First-principles data

PET-OMAD-S (machine-learned potential) gives trigonal Sc$_5$AlN$_6$ in P31m a mean atomic volume of 13 Å^3/atom. DFT-PBEsol predicts that monoclinic ZnCdSeTe in Cm has a mean atomic volume of 28 Å^3/atom. DFT-PBE gives CsCl-type CoAl a mean atomic volume of 12 Å^3/atom. DFT-PBE predicts that L10 NiZn in P4/mmm has a mean atomic volume of 12 Å^3/atom. As measured, NiZn (P4/mmm) has a volume of 12.19 Å³/atom (diffraction). DFT-PBEsol gives monoclinic ZrTiO$_4$ in Pc a mean atomic volume of 11 Å^3/atom. SevenNet-l3i5 (machine-learned potential) gives Sn7S2Se5 in C2/m a mean atomic volume of 27 Å^3/atom. MACE-MPA-0+D3(BJ) (machine-learned potential) gives monoclinic ZrBr$_4$ in P2/c a mean atomic volume of 32 Å^3/atom. PBE+D3(BJ) gives GaAs a mean atomic volume of 23 Å^3/atom. As measured, it has a volume of 22.59 Å³/atom (diffraction). rSCAN predicts that monoclinic SnSiO$_4$ in C2 has a mean atomic volume of 18 Å^3/atom. PET-OMat-S (machine-learned potential) predicts that tetragonal LaIrSi$_3$ in I4mm has a mean atomic volume of 18 Å^3/atom. In the lab, LaIrSi3 (I4mm) shows a volume of 18.04 Å³/atom (diffraction). DFT-PBE predicts that cubic Pd$_{12}$InPb$_3$ in Im$\bar{3}$m has a mean atomic volume of 17 Å^3/atom. DFT-r2SCAN gives tetragonal NbP in I4$_1$md a mean atomic volume of 16 Å^3/atom. PET-OMAD-S (machine-learned potential) predicts that hexagonal ScAuSi in P$\bar{6}$2m has a mean atomic volume of 17 Å^3/atom. As measured, ScAuSi (P-6m2) has a volume of 17.42 Å³/atom (diffraction). DFT-PBE predicts that ZnTe has a mean atomic volume of 30 Å^3/atom. When it is measured, the volume is 28.08 Å³/atom (diffraction). MACE-MPA-0 (machine-learned potential) gives Pb2Cd2Se3S in I4/mmm a mean atomic volume of 26 Å^3/atom. EAM (force field) gives L12 Fe3Ni in Pm-3m a mean atomic volume of 11 Å^3/atom. PBE+D3(BJ) predicts that monoclinic WPtTe$_4$ in P2$_1$/m has a mean atomic volume of 25 Å^3/atom. PET-OMat-S (machine-learned potential) gives Ga2AlSbAs2 in Imm2 a mean atomic volume of 26 Å^3/atom. PBE+D3(BJ) predicts that LaI2 in I4/mmm has a mean atomic volume of 35 Å^3/atom. In the lab, LaI2 (I4/mmm) shows a volume of 35.81 Å³/atom (diffraction). DFT-PBEsol gives hexagonal Mg$_2$Cl$_3$Br in P$\bar{6}$m2 a mean atomic volume of 27 Å^3/atom. PET-OMAD-S (machine-learned potential) gives BiNbTe4 in Pmn21 a mean atomic volume of 30 Å^3/atom. PET-OMat-S (machine-learned potential) predicts that tetragonal K$_2$NaCl$_3$ in I4/mmm has a mean atomic volume of 30 Å^3/atom. DFT (LDA) predicts that Pd has a mean atomic volume of 14 Å^3/atom. Experimentally, Pd (Fm-3m) has a volume of 14.71 Å³/atom (diffraction). DFT-PBEsol gives HfPdSi in Pnma a mean atomic volume of 16 Å^3/atom. Experiment gives it a volume of 16.05 Å³/atom (diffraction).